When monoclinic ordered PbSe₀.₅Te₀.₅ (110) (P2/m) (3.8 Å thick layer) is calculated with HSE06, the calculated smallest direct gap is 0.850 eV. In experiments on bulk PbSe0.5Te0.5 (alloy, Fm-3m), the band gap is 0.3 eV (300 K, optical gap).
When the (010) surface of SnGe2SeTe2 (Cm) (4.2 Å film) is calculated with LAK (remark: doubtful: the k-mesh, or the interpolation on it, may be too coarse), the calculated smallest direct gap is 0.867 eV.
When trigonal LaYCu₂O₄ (11-20) (P-3m1) (3.7 Å thick layer) is calculated with HSE06, the calculated smallest direct gap is 3.746 eV.
We ran PBEsol on monoclinic ordered Si₀.₅Ge₀.₅ (010) (Cm) (H-passivated thin film, t = 3.9 Å) and found that its calculated smallest direct gap is 1.954 eV.
We ran r2SCAN+D3(BJ) on a nanosheet of monoclinic TiBr₂ (titanium(II) bromide) (C2/m) (3 monolayers) and found that its calculated smallest direct gap is 0.353 eV.
We ran HSE06 on orthorhombic Ag₂SnTe₃ (100) (Cmc2₁) (13.5 Å thick layer) and found that its calculated smallest direct gap is 1.123 eV.
When ZrSnS4 (P21/m) is calculated with HISS, the calculated smallest direct gap is 2.669 eV and the hole mass (harmonic mean over directions) is 0.964 m_e.
We ran HSEsol on tetragonal Cs₂AgAuCl₂Br₄ (100) (I4/mmm) (7.5 Å thick layer) and found that its calculated smallest direct gap is 2.417 eV.